DFT results

MACE-MPA-0 (machine-learned potential) gives trigonal LaGa3Al2 (space group P-3m1) a second-order elastic constant C44 of 17.02 GPa, a Hill-averaged Poisson ratio of 0.373, a longitudinal wave velocity of the polycrystalline aggregate of 4.024 km/s, an isotropic aggregate VS of 1.813 km/s and a Debye temperature ΘD from the average sound velocity of 222.9 K. MACE-MPA-0+D3(BJ) (machine-learned potential) predicts that CaCdOS (space group P63mc) has a lowest q = 0 optical phonon frequency ν_opt (minus sign if imaginary) of 44.57 cm-1. PET-OMat-S (machine-learned potential) predicts that cubic TiMnRhSi (space group F-43m) has a heat of formation of -0.76 eV per atom. r2SCAN gives rhombohedral zinc silicon nitride (space group R3m) an effective mass of electrons of 0.25 mₑ. AM05 gives rhombohedral LaAuGa2 (space group R-3m) ((0001) in-plane biaxial strain of +1.5%) an average volume per atom of 21.7 Å^3/atom. Measurements on SiS2 (I-42d) find a volume of 21.34 Å³/atom (diffraction). PET-OMAD-S (machine-learned potential) gives tetragonal silicon disulfide an average volume per atom of 21.8 Å^3/atom. MEAM (force field) predicts that tetragonal VPd7 (space group I4/mmm) (ε_[110] = -1%, uniaxial) has an average volume per atom of 14.6 Å^3/atom. PBEsol gives HfAgGe (space group P-6m2) a bulk resistivity × MFP, c direction of 12.44 10⁻¹⁶ Ω m².